DFT results

At the r2SCAN meta-GGA level, NaHg₂ in P6/mmm, No. 191 shows a volume of 24.3 Å³/atom. In the lab, it shows a volume of 23.58 Å³/atom (diffraction).
According to r2SCAN meta-GGA, CoPd₂ in I4/mmm, No. 139 has a volume of 13.8 Å³/atom.
According to r2SCAN meta-GGA, Li₂Ca₆YMg₂Co₄MnSi₈O₃₂ in P1, No. 1 has a volume of 11.9 Å³/atom.
According to r2SCAN meta-GGA, CuHgBeAlTe₄ in I4̄, No. 82 has a volume of 27.9 Å³/atom.
According to r²SCAN+rVV10, Tl₂S in P6₃/mmc, No. 194 has a volume of 30.1 Å³/atom. In the lab, Tl2S (R3) shows a volume of 28.71 Å³/atom (diffraction).
According to r2SCAN meta-GGA, PaFe₄B in P6/mmm, No. 191 has a volume of 13.0 Å³/atom.
According to r2SCAN meta-GGA, SrTh2Zr6N9 in C2/m has a volume of 13.6 Å³/atom.
At the GGA-PBEsol level, Ni3Ge2Si in P21/c shows a volume of 12.7 Å³/atom.
At the r2SCAN meta-GGA level, Nb₅Ge₃ in I4/mcm, No. 140 shows a volume of 16.7 Å³/atom.
At the r2SCAN meta-GGA level, SnSi9 in P21 shows a volume of 21.3 Å³/atom.
According to r2SCAN meta-GGA, LiTi2Ta2N5 in R-3m has a volume of 10.0 Å³/atom.
At the SCAN level, LaMnSi3 in I4mm shows a volume of 17.9 Å³/atom.